BaCa₃Si₈ in #155; PBEsol; bulk modulus B 64 GPa
K₂GeBr₄ in #12; r²SCAN; volume 32.0 Å3/atom
Al₃P₂As in #44, at 1 GPa; PBEsol; volume 21.0 Å3/atom
Cu₆InGa in #187; PBEsol; bulk modulus B 140 GPa
Rb₂AgF₅ in #123; r2SCAN+rVV10; formation energy -2.16 eV per atom
Be₂HgZnS₄ in #8, keeping the Be₂HgZnSe₄ lattice; HSE06 (remark: without LO-TO splitting); highest Γ-point phonon frequency 498 cm-1
C40 NbSi₂ in #180; PBEsol; density of states within about 0.2 eV of the Fermi energy 0.391 states/eV per atom
BaCdO2 in Pnma, on the lattice of SrCdO2; r²SCAN; mean distance to the closest neighbouring atom 2.302 Å; avg. NN distance at the Ba site (7 neighbors) 2.659 Å
Al2TeSSe in Cc; HSE06; computed Eg (direct) 3.342 eV
Sr₃HfTi₂Pt₆ in #65; PET-OMat-S (machine-learned potential); formation energy -0.82 eV per atom
SrNiGe₃ in #107; PBEsol; C33 142.6 GPa; C44 51.22 GPa; Poisson's ratio from the Hill-averaged bulk and shear moduli 0.274; polycrystalline P-wave velocity 4.728 km/s; polycrystalline transverse sound velocity 2.637 km/s; Debye temperature from elastic wave velocities 330.1 K
Cd₂MnS₃ in #186; PBEsol+DMFT (remark: not the ground state); computed bandgap energy 1.80 eV
wolframite-type NiMoO4 in P2/c; PET-OMat-S (machine-learned potential) (remark: not the ground state); minimum optical phonon frequency ω_min at the Γ point (imaginary modes negative) 110.4 cm-1
BiGa2Al3As6 in P3m1; LDA; volume 24.1 Å3/atom
Tl₃TaTe₄ in #217; HSE06; computed bandgap energy 2.08 eV
Cs2RuBr5Cl in I4mm; r²SCAN; highest phonon frequency at q = 0 for the cell used in the calculation 302.6 cm-1; largest local spin magnetic moment μ_spin 1.481 Bohr magnetons
Ga₃P₂Sb in #119, at 6 GPa; DD-PBE0; computed bandgap energy 1.02 eV; vs experiment: Ga3P2Sb (alloy, F-43m): band gap = 1.65 eV (film)
Ba4PbO5 in I4; PBEsol; volume 20.1 Å3/atom
Ge₄Sn₂SeTe₅ in #156; r²SCAN; computed Eg (direct) 0.750 eV
CsPbGaCl6 in P312; PBEsol; Hill-averaged shear modulus GH 4.12 GPa; aggregate Young's modulus Y (VRH) 11.27 GPa; C11 26.16 GPa; C12 19.34 GPa; C13 9.87 GPa
In₂Se in #164, -1.5% (112̄0) biaxial strain, out-of-plane dimension fixed; MACE-MPA-0 (machine-learned potential); minimum optical phonon frequency ω_min at the Γ point (imaginary modes negative) 66.79 cm-1
KN3 in P4/mmm; PBEsol (remark: without LO-TO splitting); highest Γ-point phonon frequency 2141 cm-1; vs experiment: KN3 (I4/mcm): highest zone-centre phonon = 2030 cm⁻¹ (powder, IR spectroscopy)
wurtz-stannite Cu₂CdSiS₄, -1.5% uniaxial strain parallel to [010]; LDA; computed bandgap energy 0.96 eV; vs experiment: unstrained Cu2CdSiS4 (wurtz-stannite, Pmn21): band gap = 2.45 eV (300 K, indirect)
AuSn2In in P4/mmm; PBEsol; volume 23.2 Å3/atom
LiLu₂TaO₆ in #14; PBEsol; volume 11.5 Å3/atom
Ta₂NbN₃ in #194; LDA; volume 10.4 Å3/atom
Rb2BaMgSb2 in P-4m2; PBEsol; electron effective mass m* 0.14 mₑ
Sc₂PtPd in #123; PBEsol; C13 123.9 GPa; C33 155.9 GPa; C44 52.24 GPa; Drude plasma energy ħω_p averaged over directions 6.489 eV; Drude plasma frequency for light polarized in the basal plane 6.498 eV; ωp ∥ c 6.469 eV
NiCu2In4 in R-3m; PET-MAD-S 1.6 (machine-learned potential); volume 19.2 Å3/atom
La₂CuGa in #25; PBEsol; Poisson's ratio from the Hill-averaged bulk and shear moduli 0.289; polycrystalline P-wave velocity 3.479 km/s; polycrystalline transverse sound velocity 1.896 km/s; Debye temperature from elastic wave velocities 220.7 K
K₂Na₂TiTe₄ in #21, under biaxial strain of +2% in the (100) plane; r²SCAN; volume 42.1 Å3/atom
TaMoW₂ in #225, keeping the TaNbW₂ lattice; PBEsol; density of states within about 0.2 eV of the Fermi energy 0.417 states/eV per atom